Computed values

DFT (PBE) predicts that CdHgTe2 in P-4m2 has an a of 4.696 Å and a unit-cell edge length c of 6.640 Å.
DFT (PBEsol) predicts that N substituting for O (site 5 of 8) in triclinic SiO₂ (silicon dioxide) in P1 (12.5% N doping) has an a of 4.973 Å, a b-axis length of 7.096 Å, a unit-cell edge length c of 7.232 Å, a mean dopant-site bond length (CN = 2) of 1.683 Å and a relative change in volume per atom of 2.305 %.
DFT (PBEsol) gives rhombohedral ScIn₂AlO₆ in R3 an a of 5.275 Å, a unit-cell edge length c of 13.99 Å, a ρ_calc of 5.876 g cm⁻³, an average distance from each atom to its closest neighbor of 1.985 Å and an average distance from In to its 6 nearest neighbors of 2.200 Å.
r²SCAN+D3(BJ) predicts that Bi substituting for Se (site 2 of 3) in trigonal SnSSe in P3m1 (1 out of 12) has an a of 3.735 Å, a unit-cell edge length c of 18.59 Å, a mean dopant-site bond length (CN = 3) of 3.044 Å and a relative change in volume per atom of 1.030 %.
DFT (PBEsol) gives Zn substituting for Al (next to 8 Al, 1 Co and 4 Ti) in Ti2CoAl3 in P4mm (16.7% Zn) an a of 2.813 Å, a unit-cell edge length c of 10.85 Å, a mean dopant-site bond length (CN = 13) of 2.835 Å and a relative change in volume per atom of -0.644 %.
DFT (PBE) predicts that CaAl2Si2 in P-3m1 has an a of 4.158 Å, a unit-cell edge length c of 7.083 Å, a ρ_calc of 2.352 g cm⁻³, an average distance from each atom to its closest neighbor of 2.620 Å and a closest atom–atom distance of 2.515 Å. In the lab, it shows a = 4.137, c = 7.131 Å (trigonal CaAl2Si2-type, 298 K, single crystal X-ray diffraction).
DFT (PBE) predicts that Pb substituting for Sr in rhombohedral BaSr₂P₂O₈ in R3̄m (1 out of 4) has an a of 5.536 Å, a unit-cell edge length c of 20.57 Å, a mean dopant-site bond length (CN = 10) of 2.794 Å and a relative change in volume per atom of 0.947 %.
DFT (PBE) gives Si substituting for Ga in cubic ordered In₀.₇₅Ga₀.₂₅As in P4̄3m (1 out of 4) an a of 6.082 Å, a mean dopant-site bond length (CN = 4) of 2.453 Å and a relative change in volume per atom of 0.202 %.
DFT (PBE) gives orthorhombic TiNbSi₄ in Amm2 an a of 3.594 Å, a b-axis length of 3.552 Å, a unit-cell edge length c of 13.79 Å, a ρ_calc of 4.774 g cm⁻³, an average distance from each atom to its closest neighbor of 2.518 Å and a closest atom–atom distance of 2.419 Å.
DFT (PBEsol) predicts that rhombohedral Ta₃W₃Al₂ in R32 has an a of 7.154 Å and a unit-cell edge length c of 8.724 Å.
DFT (PBEsol) gives Zr substituting for Ti in cubic Be₄TiV in F4̄3m (25% Zr doping) an a of 6.311 Å, a mean dopant-site bond length (CN = 16) of 2.687 Å and a relative change in volume per atom of 2.654 %.
DFT (PBE) predicts that a two-dimensional (2D) nanosheet of HfSeTe has an a of 3.856 Å, an average distance from each atom to its closest neighbor of 2.752 Å, an out-of-plane distance between the outermost atoms of 3.352 Å and an average distance from Se to its 3 nearest neighbors of 2.675 Å.
DFT (PBEsol) gives Ta substituting for Hf (site 1 of 2) in rhombohedral Ti₃Hf₂C₂N₃ in R3m (1 out of 8) an a of 3.095 Å, a unit-cell edge length c of 37.62 Å, a mean dopant-site bond length (CN = 6) of 2.204 Å and a relative change in volume per atom of -0.533 %.
DFT (PBEsol) gives rhombohedral CdSnO₃ (cadmium metastannate) in R32 an a of 5.560 Å and a unit-cell edge length c of 14.37 Å.
rVV10 gives trigonal VMoSTe₃ in P3m1 an a of 3.515 Å and a unit-cell edge length c of 13.60 Å.
DFT (PBE) gives hexagonal InScO₃ in P6₃/mmc an a of 3.466 Å, a unit-cell edge length c of 12.72 Å, a ρ_calc of 5.214 g cm⁻³, an average distance from each atom to its closest neighbor of 2.106 Å and a closest atom–atom distance of 2.001 Å.
PBE+D3(BJ) predicts that demicheleite-(Cl) (bismuth sulfide chloride) has an a of 7.778 Å, a b-axis length of 3.986 Å and a unit-cell edge length c of 9.744 Å. Experimentally, it has a = 7.75, b = 3.994, c = 9.976 Å (powder X-ray diffraction, on the paper's own axes).
DFT (PBEsol) predicts that perovskite potassium magnesium trifluoride in Pm3̄m has an a of 3.986 Å. When KMgF3 (Pm-3m) is measured, a = 4 Å (perovskite).
r2SCAN meta-GGA predicts that hexagonal Laves phase YOs₂ has an a of 5.267 Å and a unit-cell edge length c of 8.931 Å. Experimentally, YOs2 (P63/mmc) has a = 5.307, c = 8.786 Å (MgZn2 type (C14)).
rVV10 predicts that As substituting for S (site 4 of 9) in monoclinic Hf₃Zr₂S₉Se in Cm (1 out of 18) has an a of 32.10 Å, a b-axis length of 3.687 Å, a unit-cell edge length c of 5.869 Å, a mean dopant-site bond length (CN = 3) of 2.696 Å and a relative change in volume per atom of -0.240 %.
DFT (PBEsol) gives MgCuO2 in Pmn21 an a of 3.302 Å, a b-axis length of 5.370 Å, a unit-cell edge length c of 5.196 Å, a ρ_calc of 4.320 g cm⁻³, an average distance from each atom to its closest neighbor of 1.942 Å and a closest atom–atom distance of 1.926 Å.
DFT (PBEsol) gives monoclinic CoCuTe₄ in P2₁/c an a of 6.408 Å, a b-axis length of 6.324 Å, a unit-cell edge length c of 6.319 Å, a ρ_calc of 8.211 g cm⁻³, an average distance from each atom to its closest neighbor of 2.554 Å and a conventional-cell β of 91.72 °.
DFT (PBE) gives B substituting for C (site 2 of 2) in V4AlC3 MAX phase in P63/mmc (16.7% B) an a of 2.927 Å, a unit-cell edge length c of 22.87 Å, a mean dopant-site bond length (CN = 6) of 2.129 Å and a relative change in volume per atom of 0.888 %.
DFT (PBE) predicts that S substituting for N (site 1 of 6) in monoclinic GaAl₂N₃ in Cm (1 out of 18) has an a of 11.77 Å, a b-axis length of 3.203 Å, a unit-cell edge length c of 7.601 Å, a mean dopant-site bond length (CN = 4) of 2.278 Å and a relative change in volume per atom of 4.794 %.